{"formula": "monoclinic Ag3SbS2Se2", "sg": "#5", "case": "bromine-for-sulfur substitution, 1 in 8", "xc": "PET-MAD-S 1.6+D3(BJ) (machine-learned potential)", "substitutional energy [eV]": -0.50}
{"formula": "monoclinic YScIn2N4", "sg": "#11", "xc": "HISS", "average electron effective mass [mₑ]": 0.21}
{"formula": "monoclinic TaNbO5", "sg": "#9", "xc": "HSE06 hybrid DFT", "cell parameter a [angstrom]": 8.275, "unit-cell edge length b [angstrom]": 6.433, "cell parameter along the c axis [angstrom]": 7.797}
{"formula": "BaZnO2", "sg": "Pnma", "case": "(100) surface, 6.0 Å film", "xc": "r2SCAN meta-GGA", "EA [eV]": 1.35}
{"formula": "Heusler MnCo2Si", "sg": "Fm-3m", "case": "Ge substituting for Co, 1 in 16", "xc": "HSE12s", "electronic density of states near the Fermi level (within about 0.4 eV) [states/eV per atom]": 0.343, "spin polarization P close to the Fermi level [%]": -31.90, "net spin magnetic moment per cell [Bohr magnetons]": 49.25, "largest local spin magnetic moment μ_spin [Bohr magnetons]": 3.787}
{"formula": "rhombohedral MoAl5", "sg": "#167", "case": "gold-for-molybdenum substitution, 1 in 8", "xc": "BEEF-vdW", "substitutional energy [eV]": 2.20}
{"formula": "SrPd4Bi2", "case": "film with its surfaces parallel to the (001) planes, about 11 Å thick (on the ordered crystal's own axes), with Sb for the outermost Bi", "xc": "DFT (PBEsol)", "average nearest-neighbour interatomic distance [angstrom]": 2.764, "vertical height h between the lowest and highest atoms [angstrom]": 9.113, "distance from a substituted site to the nearest host atom in the film [angstrom]": 2.664}
{"formula": "orthorhombic Cu2GeS3", "sg": "#43", "case": "phosphorus-for-sulfur substitution (site 1 of 3), 1 in 12", "xc": "HSE06 hybrid DFT", "calculated largest spacing between adjacent energy levels near the Fermi level [eV]": 0.529, "calculated highest occupied to lowest unoccupied eigenvalue gap [eV]": 0.000, "measured": "undoped Cu2GeS3 (Cc): band gap 1.59 eV (exciton photoluminescence)"}
{"formula": "hexagonal Ca3RhGa3Ge2", "sg": "#189", "case": "neutral germanium vacancy, 27-atom cell, from the pure elements", "xc": "PET-OMAD-S (machine-learned potential)", "formation energy [eV]": 1.07}
{"formula": "MgSeO4", "sg": "Pnma", "case": "Br substituting for O (site 3 of 3), 1 in 32", "xc": "DFT-LDA", "remark": "doubtful: it includes the strain energy of another functional's geometry", "substitutional energy [eV]": 3.39}
{"formula": "orthorhombic Ti2BN(0 0 1) surface", "sg": "#63", "case": "7.5 Å film", "xc": "HISS", "WF [eV]": 3.38}
{"formula": "monoclinic CdZnSiO4", "sg": "#10", "xc": "DFT (PBEsol)", "cell parameter a [angstrom]": 5.181, "unit-cell edge length b [angstrom]": 2.831, "cell parameter along the c axis [angstrom]": 9.554, "mass density [g/cm^3]": 6.398, "average nearest-neighbour interatomic distance [angstrom]": 1.896, "cell angle beta (conventional cell) [degrees]": 91.71}
{"formula": "orthorhombic LaYbO3(1 0 0) surface", "sg": "#62", "case": "12.0 Å film", "xc": "r2SCAN meta-GGA", "remark": "4f levels left out", "electronic density of states near the Fermi level (within about 0.2 eV) [states/eV per atom]": 1.748}
{"formula": "tetragonal Sc5CoGa4", "sg": "#123", "xc": "DFT (PBEsol)", "cell volume per atom [Å3/atom]": 17.4}
{"formula": "monoclinic LiH3SO", "sg": "#12", "xc": "DFT-LDA", "calculated electronic band gap [eV]": 3.91}
{"formula": "rhombohedral Pb3Sn2Se2Te3(11-20) surface", "sg": "#160", "case": "8.8 Å film", "xc": "HSE06 hybrid DFT", "calculated electronic band gap [eV]": 1.23}
{"formula": "anatase TiO2", "sg": "I41/amd", "case": "P substituting for Ti, 1 in 10", "xc": "vdW-DF2", "calculated largest spacing between adjacent energy levels near the Fermi level [eV]": 1.990, "calculated highest occupied to lowest unoccupied eigenvalue gap [eV]": 0.000, "measured": "undoped TiO2 (anatase, I41/amd): band gap 3.2 eV"}
{"formula": "tetragonal Sr4Au2N", "sg": "#139", "xc": "SevenNet-0 (machine-learned potential)", "Voigt–Reuss–Hill shear modulus [GPa]": 14.01, "E_Hill [GPa]": 36.65, "elastic modulus C11 [GPa]": 52.26, "elastic modulus C12 [GPa]": 14.74, "elastic modulus C13 [GPa]": 24.55, "elastic modulus C33 [GPa]": 55.55}
{"formula": "rhombohedral Sn2O3", "sg": "#148", "case": "two-dimensional (2D) nanosheet, 1 layer", "xc": "HSE06 hybrid DFT", "calculated electronic band gap [eV]": 3.98}
{"formula": "orthorhombic Si3CGe2", "sg": "#20", "case": "boron-for-carbon substitution, 1 in 4", "xc": "r2SCAN meta-GGA", "substitutional energy [eV]": 0.05}
{"formula": "triclinic Ag2PdCoF6", "sg": "#2", "xc": "DFT (PBEsol)", "cell volume per atom [Å3/atom]": 12.9}
{"formula": "tetragonal FeIrPt6(1 0 0) surface", "sg": "#139", "case": "3.9 Å film", "xc": "DFT (PBEsol)", "magnetic moment [μB per atom]": 0.42}
{"formula": "HfSnPt2S8", "sg": "P1", "case": "neutral Cu interstitial, 24-atom cell, from the pure elements", "xc": "rVV10", "formation energy [eV]": 0.49}
{"formula": "monoclinic Tl3SCl", "sg": "#12", "xc": "MS1", "calculated largest spacing between adjacent energy levels near the Fermi level [eV]": 0.371, "calculated highest occupied to lowest unoccupied eigenvalue gap [eV]": 0.371}